First-principles data

Calculations on InAlTe3 (Cm) with r²SCAN yield a formation energy of -0.48 eV per atom.
With r²SCAN, we obtain for Sr13Cu2S5 (P3m1) (no spin) a formation energy of -1.22 eV per atom.
Calculations on gamma-trititanium pentoxide with PBE yield a net magnetic moment of 0.00 μB per atom.
With HSE06, we obtain for B1 strontium telluride a calculated least direct gap of 3.26 eV. Measurements on SrTe (Fm-3m) find a smallest direct gap of 3.6 eV (optical spectroscopy).
With PBE, we obtain for Sc2NiB6 (Cmmm) a calculated band gap of 0.00 eV.
With r2SCAN+U, we obtain for YMn2O4 (P2/m) a largest atomic moment of 3.96 μB, a magnetisation of 0.00 T and a lead of parallel spins over the best other order of -42 meV per magnetic atom.
With HSE06, we obtain for B-type scandium oxide (C2/m) a calculated least direct gap of 5.55 eV, a density of 4.15 g/cm³ and an energy above competing phases of 80 meV/atom. When Sc2O3 (C2/m) is measured, the density is 4.163 g/cm³ (monoclinic). When Sc2O3 (bixbyite, Ia-3) is measured, the band gap is 6.3 eV.
With r²SCAN, we obtain for LiCu2O3 (Immm) a net magnetic moment of 0.00 μB per atom.